Crystal  Space group  System  Method  Volume [Å³/atom]  experiment
Si<sub>2</sub>CSn  Fmm2  (010) biaxial strain, ε = +3%  r2SCAN  19.5  -
tetragonal PtS  -  uniaxial strain ε = -1.5% along [100]  rev-vdW-DF2  18.8  unstrained PtS (P42/mmc): volume = 18.36 Å³/atom (diffraction)
CsScGeBr<sub>6</sub>  P312  pressure: 2 GPa  MS2  34.1  -
Mg6Ga3Si2Ge  C2  -2.4% biaxial strain in the (001) plane  PBEsol  18.7  -